First-principles data

When AlB4P5 [R3m] is calculated with r2SCAN+SOC, the enthalpy of formation is -0.35 eV atom⁻¹.
When TaGeSi [Cmmm] is calculated with GGA-PBEsol, the cell volume per atom is 15.1 Å^3/atom.
We ran r2SCAN meta-GGA on ThSi2-type barium digermanide [I41/amd] and found that its mass density is 5.543 g/cm^3, its mean nearest-neighbour distance is 2.775 angstrom, its a is 4.797 angstrom, its lattice constant c is 14.71 angstrom and its mean bond length between the Ge site and its 3 nearest neighbours is 2.613 angstrom. Experimentally, it has a density of 5.6 g/cm³ (alpha-ThSi2 type, high-pressure phase, measured density) and a = 4.769, c = 14.737 Å (diffraction).
When WOCl3 (tungsten oxytrichloride) [Cmcm] is calculated with DFT-LDA, the mean density of states in a window of roughly ±0.4 eV centred on E_F is 0.575 states/eV per atom.
When ordered Bi2Te0.5Se2.5 [Cm] is calculated with r2SCAN+rVV10, the computed lowest direct bandgap is 0.525 eV.
When wurtzite ZnO [P63mc] is calculated with r2SCAN meta-GGA, the κ_l,avg (300 K) is 49.19 W m⁻¹ K⁻¹, the c-axis component of the lattice thermal conductivity tensor at 300 K is 52.36 W m⁻¹ K⁻¹ and the direction-averaged lattice contribution to the thermal conductivity at 300 K with every element isotopically pure is 54.82 W m⁻¹ K⁻¹. In experiments on ZnO (P63mc), the thermal conductivity is 60 W/(m K) (ceramic, 298 K, 0.5% porosity) and the thermal conductivity is 54 W/(m K) (single crystal, along c, 300 K).
We ran r2SCAN meta-GGA on CsNaSeF6 [P312] and found that its computed bandgap is 4.86 eV.
We ran vdW-DF2 on SrPt3Si2 [P6/mmm] and found that its enthalpy of formation is -0.69 eV atom⁻¹.